crystal & space group & case & method & result & experimental value \\
\hline
ZrAs2O7 & P2_1 & neutral Va_O, under oxygen-rich conditions & r2SCAN & defect formation energy 2.41 eV & - \\
NaLi4CuSb2 & Cc & - & r2SCAN & average volume per atom 19.0 Å³/atom & - \\
CaGaN & P4/nmm & - & r²SCAN+rVV10 & density 4.37 g/cm3; ΔE vs. competing phases -9 meV per atom; E_coh per atom 4.25 eV atom⁻¹; total DOS at the Fermi energy 0.14 per eV per atom & CaGaN (phase not stated): density 4.29 g/cm³ (tetragonal) \\
GdIn6GaSe20 & P1 & - & r²SCAN+rVV10 & density 5.25 g/cm3; ΔE vs. competing phases 72 meV per atom; E_coh per atom 3.31 eV atom⁻¹ & - \\
Al2W3N6 & P6_322 & - & r2SCAN & bulk modulus B 300 GPa & - \\
TaNb4S4 & R3m & - & RPBE & hydrogen adsorption energy calculated with the RPBE functional -0.84 eV & - \\
Hg2SiTe4 & I-4 & - & r²SCAN+rVV10 & bulk modulus B 34 GPa & - \\
HoOs3B2 & P6/mmm & - & r2SCAN & average volume per atom 13.2 Å³/atom & - \\
AgHfTe & P4/nmm & - & r2SCAN & ΔEf -0.27 eV atom⁻¹ & - \\
Pt2Sn3 & P6_3/mmc & - & r2SCAN & average volume per atom 21.6 Å³/atom & volume 21.08 Å³/atom (diffraction) \\
Nb2MoCN2 & P-6m2 & (11-20) face & r2SCAN & E_surf 3.10 J/m2 & - \\
W2AlB4 & Immm & - & r2SCAN & ΔEf -0.18 eV atom⁻¹ & - \\